At the PBEsol on HSE06 bands + SOC level, electron transport in rhombohedral BTO shows a conductivity mass at 300 K (a) of 1.9 m_e and a conductivity mass at 300 K (c) of 1.3 m_e.
When Ca2CuO2Cl2 (I4/mmm) is measured, the volume is 15.99 Å³/atom (diffraction). According to r2SCAN meta-GGA, calcium copper oxychloride (Ca₂CuO₂Cl₂) in I4/mmm, tetragonal has a volume of 16.1 Å³/atom.
According to HSE06 + SOC, electron transport in Ba₂PO₃N in Pnma, orthorhombic has a Seebeck coefficient at 300 K (doping 1e+18 per cm³) of -601 μV/K, a Seebeck coefficient at 300 K (doping 1e+19 per cm³) of -404 μV/K, a Seebeck coefficient at 300 K (doping 1e+20 per cm³) of -214 μV/K and a Seebeck coefficient at 300 K (doping 1e+21 per cm³) of -68 μV/K.
According to r2SCAN and r2SCAN+rVV10, selenium dioxide (SeO₂) in P2₁2₁2₁, orthorhombic (remark: signs depend on the cell's orientation) has a Pockels coefficient (r63) of 7.92 pm/V, a Pockels coefficient (r41) of 7.51 pm/V and a Pockels coefficient (r52) of 3.21 pm/V.